DFT results

TiCu3 [Pmmn]; r2SCAN meta-GGA; √⟨v_F²⟩: 3.13 10⁵ m/s; ωp,a: 3.28 eV; plasma frequency along the b axis: 4.29 eV; intraband plasma frequency for c-axis polarisation: 3.13 eV
TmTaC₂ [R-3m]; r2SCAN meta-GGA; rigidity modulus: 177 GPa; E-modulus: 424 GPa
PbTi₃O₇ [P2₁/m]; an optimally tuned hybrid (PBE-based, with a spin-orbit correction); computed band gap indirectness (E_dir − Eg) from the optimally tuned hybrid: 0.36 eV
Ba₂TiOF₆ [Cc]; r2SCAN meta-GGA; magnetization M: 0.0 μB/atom
Hf2MoIr [Fm-3m], (110) surface; r2SCAN meta-GGA; surface formation energy: 2.4 J/m²
(2 0 -1)-oriented LiCa₃Ga₃ surface [C2/m]; DFT (PBEsol); WF: 2.8 eV
RhBO₃ [R-3c]; r2SCAN+rVV10; mass per unit volume: 6.01 g/cm³; formation energy with respect to competing phases: -40 meV per atom; crystal binding energy relative to isolated atoms: 5.94 eV atom⁻¹
GdCuO₂ [R-3m]; r2SCAN+U; bulk modulus K: 121 GPa
BaSr₂MgSi₂O₈ [P-3m1]; r2SCAN, quasi-harmonic to first order; mean linear thermal expansion coefficient at 300 K from r2SCAN: 12.5 10⁻⁶/K; r²SCAN mean coefficient of linear thermal expansion (CLTE) between 300 and 1000 K: 13.8 10⁻⁶/K; thermodynamic Gruneisen parameter γth at T = 300 K from the r2SCAN meta-GGA: 1.73; isochoric temperature derivative of pressure at 300 K from r2SCAN: 3.99 MPa/K
La3Te2S [P-3m1]; r2SCAN+rVV10; rigidity modulus: 31 GPa; E-modulus: 80 GPa
rocksalt CaTe [Fm-3m]; Boltzmann equation in r2SCAN+rVV10; wave-like tunneling fraction of the lattice thermal conductivity at 300 K from the Boltzmann transport equation with r2SCAN: 0.46 %; ratio of maximum to minimum directional lattice thermal conductivity at 300 K from the Boltzmann transport equation with the r2SCAN functional: 1.00; 300 K lattice thermal conductivity (LTC) in the lowest-κ direction from r2SCAN Boltzmann transport calculations: 11.62 W m⁻¹ K⁻¹; r2SCAN Boltzmann-equation mean phonon linewidth relative to frequency at 300 K: 1.23 %; average κL at 300 K (BTE, r2SCAN): 11.62 W m⁻¹ K⁻¹
Lu4Zr3O12 [P-1]; r2SCAN meta-GGA; mass per unit volume: 8.00 g/cm³; formation energy with respect to competing phases: -18 meV per atom; crystal binding energy relative to isolated atoms: 7.43 eV atom⁻¹
(1 0 3)-oriented Cr₅B₃ surface [I4/mcm], spin-unpolarized; r2SCAN meta-GGA; surface formation energy: 3.8 J/m²
ilmenite-type MnSnO₃ [R-3]; HSE06 hybrid DFT (remark: without scattering by spins); BTE-calculated a-axis lattice thermal conductivity κL at T = 300 K at the HSE06 level: 8.76 W m⁻¹ K⁻¹; HSE06-BTE κl ∥ b at 300 K: 8.76 W m⁻¹ K⁻¹; lattice thermal cond. κ_latt ∥ c (T = 300 K, HSE06, Boltzmann eq.): 6.61 W m⁻¹ K⁻¹; isotopically pure mean κL at 300 K (HSE06, BTE): 8.11 W m⁻¹ K⁻¹; highest principal lattice thermal conductivity at 300 K from the Peierls–Boltzmann equation with the HSE06 hybrid functional: 8.76 W m⁻¹ K⁻¹
Ta8Fe [I4/mmm]; r2SCAN meta-GGA; E_form: 0.0 eV atom⁻¹
B₂CS [I-42d]; strained cells' stresses (r2SCAN); longitudinal modulus used as AMSET input: 519 GPa
ZnO; r2SCAN with independent particles and HSE06's gap, at long wavelengths; Δn(ω→0) in the IPA: 0.009; long-wavelength refractive index (IPA): 1.95 [observed: size of the birefringence = 0.016 (hexagonal, at 589 nm), refractive index = 2.02]
La2AlTe [Cmcm]; r2SCAN meta-GGA (remark: the magnetic order is undecided); magnetization M: 0.1 μB/atom
Zn2BeO3 [Imm2]; r2SCAN+rVV10; a-axis lattice thermal conductivity at 300 K (r2SCAN, phonon BTE): 26.91 W m⁻¹ K⁻¹; lattice thermal conductivity along the b axis at 300 K (BTE, r2SCAN): 23.18 W m⁻¹ K⁻¹; phonon thermal conductivity along the c axis at 300 K from r2SCAN Boltzmann transport calculations: 22.34 W m⁻¹ K⁻¹; phonon mean free path at which the normalized cumulative κL reaches 0.5 (BTE with r2SCAN, T = 300 K): 77.6 nm; κL (avg., isotopically pure, 300 K, r2SCAN-BTE): 26.54 W m⁻¹ K⁻¹; four-phonon scattering fraction for heat-carrying modes at 300 K from the Boltzmann transport equation with r2SCAN: 5.9 %
åkermanite-type Ba₂CoGe₂O₇; r2SCAN+U+rVV10; rigidity modulus: 34 GPa; E-modulus: 89 GPa
orthorhombic Sr₂Si; HSEsol; E_form: -0.4 eV atom⁻¹ [observed: formation enthalpy = -119.1 kJ/mol (powder, 298 K, Knudsen effusion mass spectrometry and weight loss)]
Y₄CuTe₃ [R-3m]; HSE06 hybrid DFT; computed bandgap energy: 0.0 eV
defect chalcopyrite CdIn2Se4 [I-4]; HSE06 with spin-orbit coupling; computed bandgap energy: 1.7 eV [observed: band gap = 1.3 eV (β, indirect, absorption edge)]
La3GaO6 [Cmc21]; HSE06 hybrid DFT; computed bandgap energy: 5.5 eV